Heusler Co2FeGa was studied in HSE06+D3, where its unit-cell edge length a equals 5.661 Å. In the lab, it shows a = 5.737 Å.

Fe2VSn (Fm-3m) was studied in HSEsol (remark: in its own antiferromagnetic order), where its net magnetic moment μ equals 0.00 μ_B/atom.

BaLa2ZnO5 (I4/mcm, tetragonal) was studied in GGA-PBEsol, where its ΔHf equals -2.87 eV/atom.

CsBa2SnS4Cl (P21/c, monoclinic) was studied in PBE0, where its ΔHf equals -1.74 eV/atom.

hcp Re (P63/mmc) was studied in BEEF-vdW, where its bulk modulus K equals 357 GPa. As measured, it has a bulk modulus of 358.7 GPa (hcp, ultrasonic).

Within G₀W₀@r²SCAN, plus r²SCAN's shift by spin-orbit coupling, AsI3 (R-3) (on the r2SCAN+rVV10 structure) is found to have a theoretical band gap of 2.77 eV. As measured, it has a band gap of 2.31 eV (90 K, indirect, optical absorption).

SmNbO4 (C2/c) was studied in PBE+D3, where its cell volume per atom equals 13.0 Å³/atom.

R-phase BiFeO3 was studied in vdW-DF3-opt2, where its ΔHf equals -1.39 eV/atom.

Within optB88-vdW, rock-salt ZrN (Fm-3m) is found to have an isotropic shear modulus of 149 GPa, an aggregate Young's modulus of 374 GPa, a Poisson coefficient ν in the isotropic approximation of 0.255, a C11 of 542 GPa, a C12 of 111 GPa and a C13 of 111 GPa. Experiment gives it a shear modulus of 159 GPa (NaCl type), a Young's modulus of 500 GPa (cubic), a Poisson's ratio of 0.25, a C11 of 471 GPa (rock salt) and a C12 of 88 GPa (295 K, neutron scattering).

hexagonal CdS (after r2SCAN+rVV10 structural relaxation) was studied in B3LYP, where its theoretical band gap equals 2.47 eV. In experiments on CdS (P63mc), the band gap is 2.4 eV (bulk).

Y2Fe14B (P42/mnm, tetragonal) was studied in r²SCAN0, where its net magnetic moment μ equals 2.13 μ_B/atom. Measurements on it find a saturation moment per atom of 1.85 μB (tetragonal, 4.2 K).

Within r²SCAN, GdIr2 (Fd-3m) is found to have a cohesive energy (Ec) of 6.92 eV/atom.

GdScS3 (Pnma, orthorhombic) was studied in RPBE, where its ΔHf equals -1.93 eV/atom.

Within r²SCAN with independent particles and G0W0's gap, at 589 nm, Sr(NO3)2 (Pa-3, cubic) (structure relaxed at the r²SCAN level) is found to have a real part of the refractive index of 1.57 and a n_max − n_min of 0.000. As measured, it has a refractive index of 1.5878 (cubic, at 589 nm).

β-MnS (F-43m, cubic) was studied in r²SCANh (remark: without LO-TO splitting), where its highest optical phonon frequency at Γ equals 283 cm^-1. Measurements on MnS (rock salt, Fm-3m) find a highest zone-centre phonon of 185 cm⁻¹ (infrared reflectance).

rock-salt CoO was studied in MS2 (remark: the same as without the splitting, since it is a metal in MS2), where its maximum Gamma-point phonon wavenumber with the LO-TO correction equals 425 cm^-1. Experiment gives it a zone-centre LO phonon of 552 cm⁻¹ (rock-salt, 298 K, IR reflectance).

Within LDA, Na2ZnSn2S6 (Fdd2, orthorhombic) is found to have a ΔHf of -0.71 eV/atom.

rutile-type FeF2 was studied in HSE, where its theoretical minimum direct energy gap equals 3.81 eV.

L12 TaRh3 was studied in rVV10, where its net magnetic moment μ equals 0.00 μ_B/atom.

bcc Ta was studied in PBE0, where its unit-cell edge length a equals 3.310 Å. When it is measured, a = 3.3 Å (bcc, bulk).

Within PBE+U, monoclinic ZnWO4 is found to have a maximum Gamma-point phonon wavenumber with the LO-TO correction of 861 cm^-1.

BaMgF4 (Cmc21) was studied in r²SCANh, where its static k value equals 10.4. In the lab, BaMgF4 (Cmc21) shows a static permittivity of 10 (film).

Within PBE0, alpha-Mg3Sb2 (after r2SCAN+rVV10 structural relaxation) is found to have a theoretical band gap of 1.21 eV. When Mg3Sb2 (P-3m1) is measured, the band gap is 0.82 eV (0 K).

Within HSE06+D3, rock-salt TiC (Fm-3m) is found to have a C33 of 623 GPa, a C44 of 212 GPa and a C66 of 212 GPa. In the lab, it shows a C44 of 175 GPa (cubic, single crystal, 298 K).

argyrodite Ag8GeS6 was studied in revPBE+D3, where its ΔHf equals -0.14 eV/atom. In the lab, Ag8GeS6 (Pna21) shows a formation enthalpy of -287.9 kJ/mol (powder, 298 K, EMF with Ag4RbI5 solid electrolyte).

delafossite PdCrO2 was studied in r²SCAN+D3, where its cell volume per atom equals 11.0 Å³/atom.

CoCO3 (R-3c) was studied in B3LYP, where its unit-cell edge length a equals 4.695 Å and its lattice constant c equals 15.166 Å. Experiment gives it a = 4.66, c = 14.979 Å (calcite structure, powder, 300 K, energy-dispersive XRD).

orthorhombic perovskite SmScO3 was studied in HSE06+D3, where its static k value equals 21.4. Experiment gives it a static permittivity of 24 (capacitance at room temperature).

Within HSEsol, cubic Laves phase YAl2 is found to have a bulk modulus K of 88 GPa. In experiments on YAl2 (Fd-3m), the bulk modulus is 80 GPa.

TlHgCl3 (Pnma) was studied in PBE+D3 (remark: D3 may have made this false), where its theoretical band gap equals 2.59 eV. In the lab, it shows a band gap of 2.74 eV (single crystal, 292 K, optical absorption edge).

LaNiO2 (P4/mmm) was studied in revPBE, where its ΔHf equals -2.02 eV/atom.

Within vdW-DF-cx, CsErZnTe3 (Cmcm, orthorhombic) (remark: 4f levels left out) is found to have a theoretical minimum direct energy gap of 1.29 eV. As measured, CsErZnTe3 (Cmcm) has a band gap of 2.12 eV (approximate value).